First-principles data

Task: estimate the PBEsol result for molybdenum(VI) sulfide (MoS3) (Imma) (+2% biaxial strain in the (001) plane, other dimensions held).
Answer: frequency of the lowest Γ-point optical mode (negative values denote imaginary frequencies) -131.8 cm-1

Q: What does PET-OMat-S (machine-learned potential) give for AlZr2Zn3Ir6 (Immm)?
A: The G_VRH is 80.85 GPa, the isotropic Young's modulus in the Voigt–Reuss–Hill (VRH) scheme is 213.9 GPa, the frequency of the highest optical mode at Γ in the computed cell is 326.4 cm-1, the Ir2ZnAl–Ir2ZnZr mixing energy (Fm-3m endmembers as reference) is -13.29 meV/atom, the Poisson's ratio (Hill) is 0.323 and the longitudinal sound velocity vl (polycrystalline) is 4.673 km s⁻¹.

Task: estimate the vdW-DF-C09 result for PdRuYLa (F-43m).
Answer: N(E) within ~0.2 eV of EF 0.602 states/eV per atom and ⟨vF⟩ 3.499 10⁵ m/s

Task: estimate the PBEsol result for Ru6NbTi (P4/mmm).
Answer: bulk modulus 284 GPa

Task: estimate the WC result for HfSnO3 (R3m).
Answer: heat of formation -2.60 eV atom⁻¹

Task: estimate the LDA result for RuHf3N4 (Cmmm) (on the lattice of Hf3TiN4).
Answer: N(E) within ~0.2 eV of EF 0.580 states/eV per atom

Q: What does LDA give for Cr3Rb3Se5S (Cm) (remark: doubtful: it includes the strain energy of another functional's geometry)?
A: The RbCrSe2–RbCrS2 mixing energy (R3m endmembers as reference) is 2.458 meV/atom.

Task: estimate the HSE06 result for magnesium silicon diphosphide (MgSiP2) (Pna2_1).
Answer: computed E_gap 2.56 eV
Measurements on MgSiP2 (I-42d) find a band gap of 2.2 eV.

Q: What does r2SCAN give for ordered YCl1.5I1.5 (P-6) (remark: doubtful: it relaxed to a cell whose proportions differ from the given one's by over 8%; without LO-TO splitting)?
A: The highest Γ-point phonon frequency is 262 cm-1.

Q: What does SevenNet-l3i5+D3(BJ) (machine-learned potential) give for AlZn2AgS2O2 (Fmm2)?
A: The average volume per atom is 15.9 Å3/atom.

Q: What does PET-OMAD-S (machine-learned potential) give for ordered Mg0.25Cd0.25Zn0.5Te0.25Se0.75 (Cm)?
A: The average volume per atom is 26.1 Å3/atom.

Q: What does r2SCAN give for ordered Cs0.5K1.5Se (P-4m2)?
A: The harmonic average of the effective mass of holes over crystal directions is 2.222 m_e.

Task: estimate the mBJ result for elpasolite (dipotassium sodium aluminum hexafluoride) (remark: doubtful).
Answer: harmonic average of the effective mass of holes over crystal directions 5.438 m_e

Q: What does r2SCAN give for cubic strontium ferrate(IV) (+4.5% uniaxial strain along [001], other dimensions held) (remark: without LO-TO splitting)?
A: The highest Γ-point phonon frequency is 510 cm-1.
Experimentally, unstrained SrFeO3 (cubic perovskite, Pm-3m) has a highest zone-centre phonon of 559 cm⁻¹ (300 K, far-infrared ellipsometry).

Q: What does HSE12+SOC give for ordered Cd0.6Zn0.4Se0.4Te0.6 (Imm2) (-1% biaxial strain in the (010) plane)?
A: The computed E_gap is 1.51 eV.

Q: What does r2SCAN give for Ir3Na3Se5S (Cm)?
A: The average volume per atom is 20.0 Å3/atom.